Simulation summary

According to Stillinger-Weber (force field), Hg2Zn5S6Se (space group R3m, No. 160) has a shear modulus (Hill average) of 25.99 GPa, a Young's modulus (Hill average) of 70.46 GPa, an elastic constant C11 of 117.5 GPa, an elastic constant C12 of 61.71 GPa, an elastic constant C13 of 62.16 GPa and an elastic constant C33 of 125.9 GPa. According to PBE, wurtzite AlSb has a shear modulus (Hill average) of 28.17 GPa, a Young's modulus (Hill average) of 71.02 GPa, an elastic constant C11 of 90.88 GPa, an elastic constant C12 of 33.16 GPa and an elastic constant C13 of 23.14 GPa. Measurements on AlSb (F-43m) find a shear modulus of 31.9 GPa and a Young's modulus of 83 GPa (polycrystal, 298 K). At the CHGNet 0.3.0 (machine-learned potential) level, Al shows a shear modulus (Hill average) of 9.46 GPa, a Young's modulus (Hill average) of 26.75 GPa, an elastic constant C11 of 60.98 GPa, an elastic constant C12 of 46.80 GPa, an elastic constant C44 of 11.48 GPa and a Poisson's ratio (Hill average) of 0.413. As measured, Al (Fm-3m) has a shear modulus of 25 GPa (approximate), a Young's modulus of 68.9 GPa (wire), a C11 of 108.2 GPa (fcc), a C12 of 62 GPa (fcc, single crystal, 298 K), a C44 of 28.34 GPa (single crystal, 300 K) and a Poisson's ratio of 0.34. At the GFN1-xTB (tight binding) level, Ge5Si7 (space group Pmm2, No. 25) shows a shear modulus (Hill average) of 40.07 GPa and a Young's modulus (Hill average) of 102.7 GPa. At the rev-vdW-DF2 level, CaCl2 (space group R-3m) shows a shear modulus (Hill average) of 10.56 GPa, a Young's modulus (Hill average) of 26.79 GPa, an elastic constant C11 of 48.84 GPa, an elastic constant C12 of 14.46 GPa and an elastic constant C13 of 13.05 GPa. At the PBEsol level, half-Heusler ScAuSn (space group F-43m, No. 216) shows a shear modulus (Hill average) of 49.22 GPa, a Young's modulus (Hill average) of 127.2 GPa, an elastic constant C11 of 150.5 GPa, an elastic constant C12 of 77.60 GPa, an elastic constant C44 of 60.17 GPa and a Poisson's ratio (Hill average) of 0.292. At the LDA level, wurtzite CdTe (space group P63mc, No. 186) shows a shear modulus (Hill average) of 14.79 GPa, a Young's modulus (Hill average) of 40.00 GPa, an elastic constant C11 of 65.64 GPa, an elastic constant C12 of 37.20 GPa and an elastic constant C13 of 30.53 GPa. Measurements on CdTe (F-43m) find a shear modulus of 14.2 GPa. Measurements on CdTe (zincblende, F-43m) find a Young's modulus of 37 GPa. At the PBEsol level, chalcopyrite CdSnSb2 shows a shear modulus (Hill average) of 18.23 GPa, a Young's modulus (Hill average) of 47.92 GPa, an elastic constant C11 of 59.11 GPa, an elastic constant C12 of 35.08 GPa, an elastic constant C13 of 34.98 GPa and an elastic constant C33 of 58.80 GPa. At the r²SCAN+rVV10 level, 1T-SnSe2 shows a shear modulus (Hill average) of 19.78 GPa, a Young's modulus (Hill average) of 49.33 GPa, an elastic constant C11 of 112.3 GPa, an elastic constant C12 of 30.68 GPa and an elastic constant C13 of 12.66 GPa. According to rev-vdW-DF2, 2H-GaS has a shear modulus (Hill average) of 21.16 GPa, a Young's modulus (Hill average) of 52.75 GPa, an elastic constant C11 of 109.6 GPa, an elastic constant C12 of 28.16 GPa and an elastic constant C13 of 9.97 GPa. As measured, it has a C11 of 157 GPa (β, single crystal, Brillouin scattering), a C12 of 33 GPa (295 K, ultrasound) and a C13 of 15 GPa (295 K, ultrasound). According to PET-OMAD-S (machine-learned potential), ordered ZnTe0.25Se0.75 (space group P-43m, No. 215) has a shear modulus (Hill average) of 26.69 GPa, a Young's modulus (Hill average) of 69.46 GPa, an elastic constant C11 of 80.38 GPa, an elastic constant C12 of 47.28 GPa, an elastic constant C44 of 36.76 GPa and a Poisson's ratio (Hill average) of 0.301. At the MACE-MPA-0 (machine-learned potential) level, La3NaAu2O6 (space group C2/m) shows a shear modulus (Hill average) of 26.83 GPa, a Young's modulus (Hill average) of 72.22 GPa, a Poisson's ratio (Hill average) of 0.346, a longitudinal speed of sound in a polycrystal of 4.189 km/s, a transverse speed of sound in a polycrystal of 2.034 km/s and an elastic Debye temperature of 251.4 K. According to GFN1-xTB (tight binding), GaN (at 10 gigapascals) has a shear modulus (Hill average) of 54.64 GPa, a Young's modulus (Hill average) of 145.2 GPa and an enthalpy relative to the P63/mmc structure of -186.7 meV/atom. Experimentally, GaN (P63mc) at ambient pressure has a shear modulus of 123 GPa (isotropic average of measured elastic constants) and a Young's modulus of 295 GPa (nanoindentation). According to MACE-MPA-0 (machine-learned potential), ScNbO4 (space group P21/c, No. 14) has a shear modulus (Hill average) of 92.36 GPa, a Young's modulus (Hill average) of 239.7 GPa, a Poisson's ratio (Hill average) of 0.297, a longitudinal speed of sound in a polycrystal of 8.037 km/s, a transverse speed of sound in a polycrystal of 4.315 km/s and an elastic Debye temperature of 640.0 K. According to GFN1-xTB (tight binding), wurtzite AlP (space group P63mc, No. 186) has a shear modulus (Hill average) of 37.04 GPa, a Young's modulus (Hill average) of 94.19 GPa, an elastic constant C11 of 122.7 GPa, an elastic constant C12 of 48.26 GPa, an elastic constant C13 of 33.95 GPa and an elastic constant C33 of 140.7 GPa. According to PET-OMat-S (machine-learned potential), ZnSiSb2 (space group R3m, No. 160) has a shear modulus (Hill average) of 17.49 GPa, a Young's modulus (Hill average) of 46.42 GPa, an elastic constant C11 of 72.32 GPa, an elastic constant C12 of 42.60 GPa, an elastic constant C13 of 24.68 GPa and an elastic constant C33 of 74.79 GPa. At the SevenNet-l3i5+D3(BJ) (machine-learned potential) level, SnC3O8 (space group C2, No. 5) shows a shear modulus (Hill average) of 52.49 GPa and a Young's modulus (Hill average) of 133.3 GPa. According to MACE-MPA-0 (machine-learned potential), Na2NiO2 (space group I4/mmm, No. 139) (remark: doubtful: it relaxed to a cell whose proportions differ from the given one's by over 8%) has a shear modulus (Hill average) of 15.16 GPa, a Young's modulus (Hill average) of 39.52 GPa, an energy relative to the Cmc21 structure of 30.72 meV/atom, a Poisson's ratio (Hill average) of 0.304, a longitudinal speed of sound in a polycrystal of 4.883 km/s and a transverse speed of sound in a polycrystal of 2.593 km/s. According to PET-OMat-S+D3(BJ) (machine-learned potential), ordered Ti0.5Zr0.5SSe (space group P3m1, No. 156) has a shear modulus (Hill average) of 27.18 GPa, a Young's modulus (Hill average) of 66.57 GPa, an elastic constant C11 of 115.9 GPa, an elastic constant C12 of 28.14 GPa, an elastic constant C13 of 14.23 GPa and an elastic constant C33 of 50.65 GPa. According to PET-OMat-S (machine-learned potential), RuIrNi (space group I4mm, No. 107) has a shear modulus (Hill average) of 148.2 GPa, a Young's modulus (Hill average) of 374.6 GPa, an elastic constant C11 of 506.3 GPa, an elastic constant C12 of 124.2 GPa, an elastic constant C13 of 196.9 GPa and an elastic constant C33 of 342.8 GPa. At the MACE-MPA-0+D3(BJ) (machine-learned potential) level, Ga2AlAs3 (space group P3m1, No. 156) shows a shear modulus (Hill average) of 36.40 GPa, a Young's modulus (Hill average) of 94.70 GPa, an elastic constant C11 of 138.1 GPa, an elastic constant C12 of 56.36 GPa, an elastic constant C13 of 45.24 GPa and an elastic constant C33 of 143.4 GPa. According to SevenNet-l3i5 (machine-learned potential), Ti3NbN4 (space group P4/mmm) has a shear modulus (Hill average) of 117.9 GPa, a Young's modulus (Hill average) of 312.2 GPa, an elastic constant C11 of 430.8 GPa, an elastic constant C12 of 257.9 GPa, an elastic constant C13 of 184.6 GPa and an elastic constant C33 of 551.1 GPa. According to SevenNet-l3i5 (machine-learned potential), L12 MnZn3 (space group Pm-3m) (on the lattice of VZn3) has a shear modulus (Hill average) of 24.29 GPa, a Young's modulus (Hill average) of 67.28 GPa, an elastic constant C11 of 111.7 GPa, an elastic constant C12 of 90.31 GPa, an elastic constant C44 of 41.72 GPa and a Poisson's ratio (Hill average) of 0.385. According to PET-OMAD-S (machine-learned potential), Sc2Pb2CP2 (space group P-6m2) has a shear modulus (Hill average) of 14.45 GPa, a Young's modulus (Hill average) of 39.86 GPa, an elastic constant C11 of 81.34 GPa, an elastic constant C12 of 57.36 GPa, an elastic constant C13 of 27.90 GPa and an elastic constant C33 of 108.6 GPa.